CdHgZn2S4 in Cm, +0.75% uniaxial strain along [010] by DFT (r2SCAN) => energy relative to the unstrained structure 0.253 meV/atom, applied uniaxial stress (σ > 0 for tension) 0.481 GPa
HfZr4Zn3 in P4/mmm by PET-OMat-S (machine-learned potential) => lowest zone-center optical phonon frequency (negative if imaginary) 60.11 1/cm
tetragonal LuSbSe in #139 by DFT (r2SCAN) => G_VRH 38.73 GPa, VRH-averaged elastic modulus E 99.43 GPa, elastic constant C11 138.1 GPa, elastic constant C12 78.38 GPa, elastic constant C13 25.82 GPa, elastic constant C33 155.8 GPa
hexagonal CaAuAs in #186 by PET-OMAD-S (machine-learned potential) => compression modulus 57 GPa
tetragonal CrSi2 in #139 by optB88-vdW => cell volume per atom 12 Å^3/atom [observed: CrSi2 (P6422): volume = 12.02 Å³/atom (diffraction)]
B1 MgSe by PET-MAD-S 1.6 (machine-learned potential) => cell volume per atom 21 Å^3/atom
orthorhombic Tl3H2Br in #71, external pressure of 1.5 GPa by CHGNet 0.3.0 (machine-learned potential) (remark: without LO-TO splitting) => maximum zone-center phonon frequency (no LO-TO splitting) 822 1/cm
tetragonal LaFe2C2 in #139, (001) biaxial strain, ε = +1.5% by MACE-MPA-0 (machine-learned potential) (remark: without LO-TO splitting) => maximum zone-center phonon frequency (no LO-TO splitting) 561 1/cm
tetragonal SrCuPtGe2 in #119 by DFT (r2SCAN) => lattice parameter a 4.321 Å, lattice parameter c 10.33 Å, D_calc 8.463 g/cm³, mean nearest-neighbour distance 2.664 Å
2H-WSe2, shear strain of +1.5% between the [11-20] and [0001] directions by HSE06+D3 => computed VBM–CBM gap 1.5 eV [observed: unstrained WSe2 (P63/mmc): band gap = 1.2 eV (indirect)]
cubic AgCoP in #216 by SCAN+rVV10 => heat of formation 0.1 eV per atom
marcasite FeS2 in Pnnm, -0.75% biaxial strain in the (001) plane by PET-OMat-S (machine-learned potential) => energy relative to the unstrained structure 1.710 meV/atom, mean in-plane stress σ∥ (positive = tensile) -2.753 GPa